DFT results

| Formula | Symmetry | Theory | Remark | Result | lab value |
|---|---|---|---|---|---|
| Ca2Ta2O7 | C2 | revPBE | - | cell parameter a 12.908 Å; b lattice parameter 7.498 Å; unit-cell edge length c 43.241 Å; unit-cell angle β 95.69 deg | - |
| titanite (calcium titanium silicate) | C2/c, #15 | optB88-vdW | - | cell parameter a 6.586 Å; b lattice parameter 8.741 Å; unit-cell edge length c 7.057 Å; unit-cell angle β 113.75 deg | - |
| GaNb4S8 | F-43m, #216 | DFT-r2SCAN | - | cell parameter a 10.030 Å | a = 10.02 Å (X-ray diffraction) |
| molybdenum pentafluoride | C2/m, #12 | r2SCAN-L | - | cell parameter a 9.572 Å; b lattice parameter 14.315 Å; unit-cell edge length c 5.126 Å; unit-cell angle β 96.84 deg | a = 9.65, b = 14.245, c = 5.31 Å (293 K, powder XRD, on the paper's own axes) |
| ZrSeS | P3m1, #156 | revPBE+D3 | - | cell parameter a 3.661 Å; unit-cell edge length c 5.750 Å | - |
| zincblende gallium phosphide | F-43m, #216 | RPBE | - | cell parameter a 5.555 Å | a = 5.451 Å (zincblende, 300 K) |
| Lu5In3 | P63/mcm | HSE06+D3 | - | cell parameter a 8.739 Å; unit-cell edge length c 6.292 Å | - |
| tetragonal spinel lithium zinc niobate | - | RPBE | - | cell parameter a 6.203 Å; unit-cell edge length c 8.567 Å | a = 6.08, c = 8.399 Å (diffraction) |
| alpha-LiAlSi2O6 | - | AM05 | - | cell parameter a 9.568 Å; b lattice parameter 8.419 Å; unit-cell edge length c 5.242 Å; unit-cell angle β 110.58 deg | a = 9.474, b = 8.39, c = 5.219 Å (powder, 295 K, X-ray diffraction, on the paper's own axes) |
| cesium chromate | Pnma, #62 | DFT (LDA) | - | cell parameter a 8.192 Å; b lattice parameter 6.063 Å; unit-cell edge length c 10.842 Å | a = 8.363, b = 6.226, c = 11.135 Å (diffraction, on the paper's own axes) |
| Ca4Al6WO16 | I-43m | PBE+D3 | D3 may have made this false | cell parameter a 9.383 Å | a = 9.29 Å (diffraction) |
| Y2C electride | R-3m | PBE+D3 | - | cell parameter a 3.576 Å; unit-cell edge length c 18.114 Å | a = 3.616, c = 17.965 Å |
| gillespite I (BaFeSi4O10) | - | AM05 | - | cell parameter a 7.529 Å; unit-cell edge length c 16.350 Å | a = 7.52, c = 16.08 Å |
| chalcopyrite zinc tin phosphide | - | LAK | - | cell parameter a 5.733 Å; unit-cell edge length c 11.483 Å | a = 5.651 Å |
| orthorhombic CsPbBr3 | Pnma | DFT-PBEsol | - | cell parameter a 8.388 Å; b lattice parameter 11.628 Å; unit-cell edge length c 7.991 Å | a = 5.874 Å (perovskite, on the paper's own axes) |
| PrLuSe3 | Cmcm | HSE06+D3 | - | cell parameter a 3.981 Å; b lattice parameter 12.869 Å; unit-cell edge length c 9.832 Å | a = 4.005, b = 12.996, c = 9.865 Å (single crystal, 193 K, single-crystal X-ray diffraction, on the paper's own axes) |
| magnesium chromite | Cmcm, #63 | vdW-DF2 | - | cell parameter a 2.903 Å; b lattice parameter 9.710 Å; unit-cell edge length c 9.914 Å | a = 2.851, b = 9.489, c = 9.679 Å (powder, X-ray diffraction, on the paper's own axes) |
| wurtzite gallium nitride | P6_3mc, #186 | DFT-r2SCAN | - | cell parameter a 3.182 Å | a = 3.189, c = 5.186 Å (hexagonal) |
| tetragonal bismuth oxide bromide | P4/nmm, #129 | PBE0 | - | cell parameter a 3.905 Å; unit-cell edge length c 9.169 Å | a = 3.915, c = 8.076 Å (tetragonal) |
| AuIn2 | Fm-3m, #225 | SCAN | - | cell parameter a 6.487 Å | a = 6.51 Å (CaF2 type) |
| CaFe4Sb12 skutterudite | - | rVV10 | - | cell parameter a 9.304 Å | a = 9.14 Å (powder, 3 K, diffraction) |
| SrZrO3 | Pnma | revPBE+D3 | - | cell parameter a 5.840 Å; b lattice parameter 8.208 Å; unit-cell edge length c 5.790 Å | a = 4.101 Å (perovskite, on the paper's own axes) |
| CeIn3 | Pm-3m | SCAN | - | cell parameter a 4.676 Å | a = 4.691 Å (diffraction) |
| ferberite (iron tungstate) | P2/c, #13 | vdW-DF3-opt2 | - | cell parameter a 4.663 Å; b lattice parameter 5.678 Å; unit-cell edge length c 4.949 Å; unit-cell angle β 89.31 deg | a = 4.742, b = 5.716, c = 4.971 Å (single crystal, 300 K, single-crystal XRD, on the paper's own axes) |